The (010) surface of FeNiB (Ima2) (5.0 Å film) was studied in MACE-MPA-0 (machine-learned potential), where its surface energy equals 2.93 J/m2.

Within MACE-MPA-0 (machine-learned potential), Pd₆SiGe₂ (P3, #143) is found to have a shear modulus (Hill average) of 41.82 GPa, a Young's modulus (Hill average) of 114.6 GPa, a highest zone-centre vibration of the computed cell of 300.9 cm⁻¹, an energy of mixing from Pd2Si and Pd2Ge in the P31m structure of 5.317 meV/atom, a Poisson's ratio (Hill average) of 0.370 and a longitudinal speed of sound in a polycrystal of 4.539 km/s.

Within HSE06@PBE, a 2D form of ordered WTe₁.₅S₀.₅ (Cm, #8) (1 layer) is found to have a calculated smallest direct gap of 1.503 eV.

Within DFT-r2SCAN, Sc₃Ga₂B₄Al₃N₁₂ (P3, #143) is found to have a hole mass (harmonic mean over directions) of 1.175 m_e.

Within PBE+D3(BJ), a sheet of LiOH (P4/nmm) (2 layers) is found to have a cleavage energy of 0.46 J/m2.

the (112̄0) hexagonal lithium peroxide surface (4.7 Å film) was studied in DFT-PBE, where its electron affinity equals 2.48 eV.

the (100) ordered W₀.₄Mo₀.₆ surface (C2/m, #12) (19.4 Å film) was studied in DFT (LDA), where its density of states within about 0.2 eV of the Fermi level equals 0.685 states/eV per atom.

The (010) surface of ZrTiSi4 (Amm2) (3.6 Å film) was studied in DFT-PBE, where its work function equals 4.40 eV.

Measurements on Cs2SnCl6 (Fm-3m) find a band gap of 3.9 eV (vacancy-ordered double perovskite). Within DFT-r2SCAN, vacancy-ordered double perovskite cesium tin(IV) chloride is found to have a calculated smallest direct gap of 3.192 eV.

the (112̄0) LuRbOS surface (R3m, #160) (7.4 Å film) was studied in HSE06@PBE, where its electron affinity equals 1.62 eV.

In the lab, Pd2SrAs2 (I4/mmm) shows a = 4.376, c = 10.167 Å (ThCr2Si2-type, collapsed tetragonal, powder XRD). Pd₂SrAs₂ (I4/mmm, #139) was studied in DFT-PBE, where its lattice constant a equals 4.445 Å and its lattice constant c equals 10.37 Å.

Within DFT-PBEsol, a V_As⁰ center (next to 3 Al and 1 Ga) in ordered Ga₀.₂Al₀.₈As (Imm2, #44) (30-atom cell, from the pure elements) (remark: doubtful: it includes the strain energy of another functional's geometry) is found to have a formation energy of 3.50 eV.

Within DFT (LDA), NiIrRu₂Si₈ (P2/m, #10) (remark: doubtful: it includes the strain energy of another functional's geometry) is found to have a formation energy of -0.41 eV/atom.

A V_S⁰ center (3-fold site) in Ge₃C₂S₂ (P3, #143) (28-atom cell, from the pure elements) was studied in DFT-PBEsol (remark: doubtful: the cells may differ in a second way, such as a distortion that only some of them made, so their differences needn't come from the stated change), where its formation energy equals 0.19 eV.

Within DFT-r2SCAN, the (11-20) surface of HfTiTaN3 (P3m1) (9.2 Å film) is found to have a density of states within about 0.2 eV of the Fermi level of 0.464 states/eV per atom.

Experimentally, TiN (Fm-3m) has a work function of 3.74 eV. the (001) rock-salt titanium nitride surface (Fm3̄m, #225) (4.2 Å film) was studied in DFT-PBEsol, where its work function equals 2.68 eV.

Within DFT-PBEsol, the (110) surface of ScAg2Al (Fm-3m) (6.9 Å film) is found to have a density of states within about 0.2 eV of the Fermi level of 0.583 states/eV per atom.

Within DFT-r2SCAN, hexagonal close-packed aluminum is found to have a density of states within about 0.4 eV of the Fermi level of 0.381 states/eV per atom.

In the lab, bulk HfO2 (monoclinic, P21/c) shows a band gap of 6.0 eV (approximate). Within HSE06@PBE, the (001) monoclinic hafnia surface (P2₁/c, #14) (10.3 Å film) is found to have a calculated band gap of 5.56 eV.

As substituting for P (next to 2 Ga and 2 In) in In4GaAlP6 (Pm) (1 in 12) was studied in PET-OMAD-S (machine-learned potential), where its substitution energy equals 0.05 eV.

Within DFT-r2SCAN, the (010) ordered Mg₀.₅Zn₀.₅O surface (Pmc2₁, #26) (22.4 Å film) is found to have a mean distance to the nearest neighbour of 1.946 Å, a distance between the film's outermost nuclei of 20.52 Å and a shortest distance between two atoms of 1.881 Å.

Sn substituting for Sb in In3As2Sb (I-4m2) (1 in 5) was studied in DFT-PBE (remark: doubtful), where its net spin moment of the cell equals 0.001 μB and its largest spin moment on one atom equals 0.000 μB.

Within HSE06@PBE, the (001) scheelite-type barium tungstate surface (I4₁/a, #88) (12.9 Å film) is found to have a calculated band gap of 6.27 eV.

Within GFN1-xTB (tight binding), a Sn_C center (site 2 of 3) in silicon carbide (C2, #5) (1 in 15) is found to have a density of states within about 0.4 eV of the Fermi level of 0.088 states/eV per atom.

C substituting for N (site 4 of 4) in WMoN2 (P3m1) (1 in 16) was studied in DFT-r2SCAN, where its density of states within about 0.4 eV of the Fermi level equals 0.378 states/eV per atom.

Within DFT-r2SCAN, a Pb_Ga center in gallium phosphide (P3m1, #156) (1 in 18) (remark: doubtful: the moment doesn't fit the electron count, so bands are partly filled on this k-mesh) is found to have a net spin moment of the cell of 0.500 μB and a largest spin moment on one atom of 0.044 μB.

Within DFT (LDA), the (001) surface of MoAlB MAB phase (Cmcm) (7.7 Å film) is found to have a density of states within about 0.2 eV of the Fermi level of 0.506 states/eV per atom.

Within r2SCAN+D4, a C_N center (site 1 of 3) in BaSi₆N₈ (Imm2, #44) (12.5% C) is found to have a net spin moment of the cell of 1 μB and a largest spin moment on one atom of 0.338 μB.

Within r2SCAN+rVV10, a 2D form of SnSb₂Te₄ (R3̄m, #166) (2 layers) is found to have an electron affinity of 4.28 eV.

Within EAM (force field), Co2Ni2Cu (R-3m) is found to have a volume of 11.2 Å³/atom.

Within DFT-PBE, CoAgCu (P3m1) (remark: not the ground state) is found to have a density of states within about 0.4 eV of the Fermi level of 0.773 states/eV per atom, a spin polarisation near the Fermi level of -61.58 % and a largest spin moment on one atom of 1.663 μB.

Within MACE-MPA-0 (machine-learned potential), a V_O⁰ center (site 1 of 3) in Ir₃RuO₈ (Cmmm, #65) (24-atom cell, from the pure elements) is found to have a formation energy of 3.84 eV.